CsAg2RhCl6 [R-3, rhombohedral]
functional: vdW-DF3-opt2
ΔEf: -0.98 eV atom⁻¹

SnC [P42/mnm], +1% uniaxial strain along [001]
functional: r²SCAN
average volume per atom: 16.9 Å^3/atom

ZrHfN2 [Pmma, orthorhombic]
functional: r2SCAN+D3(BJ)
ΔEf: -1.95 eV atom⁻¹

Cs2RbPF6 [Fm-3m, cubic], on the lattice of Cs2RbAsF6
functional: HSE
remark: without LO-TO splitting
highest-frequency Γ mode without LO–TO splitting: 463 cm⁻¹

rhombohedral Sb, +1.5% biaxial strain in the (10-10) plane
functional: GGA-PBEsol
remark: without LO-TO splitting
highest-frequency Γ mode without LO–TO splitting: 143 cm⁻¹
measured: unstrained Sb (rhombohedral beta-phase (grey arsenic type), R-3m): highest zone-centre phonon 149.2 cm⁻¹ (Raman spectroscopy)

W2SnS3Se3 [Cm, monoclinic]
functional: PET-OMat-S+D3(BJ) (machine-learned potential)
lowest q = 0 optical phonon frequency ν_opt (minus sign if imaginary): 58.08 cm⁻¹

In2Ga4PAs5 [Pmm2, orthorhombic], -3.6% uniaxial strain along [001]
functional: B3LYP
lowest q = 0 optical phonon frequency ν_opt (minus sign if imaginary): 54.35 cm⁻¹

Pb2HgSnSe4 [P2/m, monoclinic]
functional: DFT-LDA
ΔEf: -0.37 eV atom⁻¹

La3CuSnSe7 [P63], +1.2% biaxial strain in the (0001) plane
functional: r²SCAN
a-axis length: 10.90 Å
unit-cell edge length c: 6.285 Å
density ρ: 5.915 g/cm³
average nearest-neighbor distance: 2.593 Å
minimum distance from Sn to its nearest neighbors: 2.486 Å
maximum distance from Sn to its first-shell neighbors: 2.544 Å
measured: unstrained La3CuSnSe7 (hexagonal, P63): a = 10.721, c = 6.277 Å, density 6.1208 g/cm³ (calculated from X-ray cell)

rutile GeO2, -1% biaxial strain in the (110) plane
functional: rigid-ion Morse (force field)
energy difference ΔE with respect to the unstrained lattice: 3.870 meV atom⁻¹
⟨σ∥⟩ (tension positive): -6.700 GPa

TlAsF6 [R-3, rhombohedral]
functional: r²SCAN
total (electronic + ionic) dielectric constant: 9.0

RbY2TlTe4 [P-6m2, hexagonal]
functional: HSE
calculated VBM–CBM gap: 1.77 eV

Mg3N2 [P6_3/mmc, hexagonal], +3% biaxial strain in the (0001) plane
functional: r²SCAN
energy difference ΔE with respect to the unstrained lattice: 18.95 meV atom⁻¹
⟨σ∥⟩ (tension positive): 7.763 GPa

Mg2CuInS4 [I-42m, tetragonal]
functional: DFT-LDA
calculated VBM–CBM gap: 1.08 eV

CaLaCd2Si2 [Imm2, orthorhombic]
functional: HSE
density of states N(E) averaged over approximately EF ± 0.4 eV: 0.423 states/eV per atom

Cd2HgZnSe3S [Pmm2, orthorhombic], -1.2% biaxial strain in the (001) plane
functional: GGA-PBEsol
remark: without LO-TO splitting
highest-frequency Γ mode without LO–TO splitting: 270 cm⁻¹

defect chalcopyrite MnGa2Se4, -2.4% biaxial strain in the (001) plane
functional: DFT-LDA
calculated VBM–CBM gap: 0.16 eV
measured: unstrained MnGa2Se4 (defective chalcopyrite, I-4): band gap 2.67 eV (single crystal, 0 K, temperature-dependent optical absorption)

CaGe2AsP [P2/m, monoclinic]
functional: rVV10
density ρ: 4.218 g/cm³
average nearest-neighbor distance: 2.647 Å
a-axis length: 6.839 Å
lattice constant b: 3.953 Å
unit-cell edge length c: 8.779 Å
lattice parameter β (conventional cell): 104.9 deg

Sc3SnC [Pm-3m]
functional: M06-SX
calculated VBM–CBM gap: 0.00 eV

Rb2CaCdF6 [Fm-3m, cubic]
functional: GGA-PBEsol
incompressibility: 57 GPa

Mg2SnSiN4 [I-42m], -3% uniaxial strain along [100]
functional: PET-OMat-S+D3(BJ) (machine-learned potential)
energy difference ΔE with respect to the unstrained lattice: 3.138 meV atom⁻¹
uniaxial tensile stress (negative in compression): -2.675 GPa

Li2AlIrO4 [P2/m, monoclinic], +2% biaxial strain in the (100) plane, other dimensions held
functional: r²SCAN
total (electronic + ionic) dielectric constant: 26.1

Y3PdZn2 [P-3m1, trigonal]
functional: GGA-PBEsol
elastic stiffness coefficient c33: 135.9 GPa
elastic stiffness coefficient c44: 33.24 GPa
Drude plasma energy ħω_p averaged over directions: 3.651 eV
intraband plasma frequency ωp (E ∥ ab): 3.782 eV
intraband plasma energy for polarisation parallel to the c axis: 3.374 eV
mean ρ0 × λ over crystal directions: 17.66 10⁻¹⁶ Ω m²

Ca2RhAgN [P4/mmm, tetragonal]
functional: DFT-LDA
density of states N(E) averaged over approximately EF ± 0.4 eV: 0.391 states/eV per atom

NiSnSeS2 [C2/m, monoclinic]
functional: r2SCAN+rVV10
hole effective mass (harmonic mean over directions): 1.166 mₑ

Ti2PdZn [I4/mmm, tetragonal]
functional: PET-OMat-S (machine-learned potential)
lowest q = 0 optical phonon frequency ν_opt (minus sign if imaginary): 133.7 cm⁻¹

B19 TiPd
functional: r²SCAN
remark: without LO-TO splitting
highest-frequency Γ mode without LO–TO splitting: 244 cm⁻¹

Ni2CuIn [P4/mmm, tetragonal]
functional: HSE
density of states N(E) averaged over approximately EF ± 0.2 eV: 0.219 states/eV per atom
arithmetic mean of the Voigt and Reuss shear moduli: 63.29 GPa
Young's modulus (Voigt–Reuss–Hill average): 165.9 GPa
elastic stiffness coefficient c11: 203.9 GPa
elastic stiffness coefficient c12: 106.3 GPa
elastic stiffness coefficient c13: 125.6 GPa

Na2NiO2 [P-3m1, trigonal]
functional: GGA-PBEsol
ΔEf: -0.90 eV atom⁻¹

Mg2NbRh4In [P4/mmm, tetragonal]
functional: PET-OMat-S (machine-learned potential)
average volume per atom: 15.8 Å^3/atom

WAg2Ni [P4/mmm]
functional: r²SCAN
ΔEf: 0.84 eV atom⁻¹

Ta5Hg [P4/mmm, tetragonal]
functional: r²SCAN
density ρ: 16.50 g/cm³
average nearest-neighbor distance: 2.812 Å
a-axis length: 2.812 Å
unit-cell edge length c: 14.07 Å
average nearest-neighbor distance at the 12-coordinate Ta site: 2.987 Å